DFT results

We ran Buckingham (force field) on O$_{2}$Ti-II (-1.2% uniaxial strain parallel to [010]) and found that its volume is 10.0 Å³ per atom. Experiment gives unstrained O2Ti (P42/mnm) a volume of 10.41 Å³/atom (diffraction).
When Pb2HgZnS4 (P3m1) is calculated with PBEsol, the volume is 27.2 Å³ per atom.
We ran HSE06 on Ag$_{3}$AlB$_{8}$ (P6/mmm) and found that its volume is 10.0 Å³ per atom.
We ran GAM on ordered Cd$_{0.5}$Hg$_{0.5}$S (R3m) and found that its volume is 27.5 Å³ per atom.
When Bi$_{2}$O$_{2}$Se (I4/mmm) is calculated with LDA, the volume is 18.3 Å³ per atom. In the lab, it shows a volume of 18.49 Å³/atom (diffraction).
We ran r2SCAN on Cs2ThBr5I (I4mm) (+1.6% strain applied along the [100] axis) and found that its volume is 42.6 Å³ per atom.
We ran r2SCAN on 6H-CSi and found that its volume is 10.3 Å³ per atom. As measured, CSi (P63mc) has a volume of 10.36 Å³/atom (6-layer polytype, diffraction).
When As$_{2}$Sn$_{2}$Te$_{5}$ (P-3m1) (biaxial ε$_{∥}$ = +1%, (0001) plane) is calculated with r2SCAN+rVV10, the volume is 29.9 Å³ per atom.